{"formula": "La3AlO", "sg": "Pm-3m", "case": "+1.12% shear strain between [110] and [001]", "xc": "sX-LDA", "density of states within about 0.2 eV of the Fermi energy [states/eV per atom]": 0.373, "total energy per atom referenced to zero strain [meV atom⁻¹]": 0.376, "σ_shear [GPa]": 0.439}
{"formula": "rhombohedral Si3Sn2", "sg": "R3m, #160", "xc": "r2SCAN", "V/N [Å³/atom]": 25.7}
{"formula": "alpha-ZrNCl", "sg": "Pmmn", "xc": "HSE06+D3(BJ)", "computed minimum vertical band gap [eV]": 2.933, "expt.": "ZrNCl (R-3m): smallest direct gap 3.4 eV (at an unstated temperature, by optical absorption)"}
{"formula": "Rb2PdSe2", "sg": "Immm", "xc": "r2SCANh", "computed Eg [eV]": 1.76}
{"formula": "Ta2Te", "sg": "P4/nmm", "xc": "r2SCAN+D3(BJ)", "heat of formation [eV atom⁻¹]": -0.25}
{"formula": "tetragonal Ag2CuSiTe4", "sg": "I-42m, #121", "case": "+3% uniaxial strain along [001], other dimensions held", "xc": "r2SCAN", "average nearest-neighbour interatomic distance [Å]": 2.631, "shortest Si–X distance (X in the first shell) [Å]": 2.571, "largest Si–ligand distance in the first coordination shell [Å]": 2.571}
{"formula": "tetragonal AlNb2W", "sg": "P4/mmm, #123", "xc": "PET-OMAD-S (machine-learned potential)", "V/N [Å³/atom]": 16.6}
{"formula": "triclinic BaHfK2SSe3", "sg": "P1, #1", "xc": "r2SCAN", "remark": "doubtful", "hole eff. mass (directional harmonic avg.) [mₑ]": 2.238}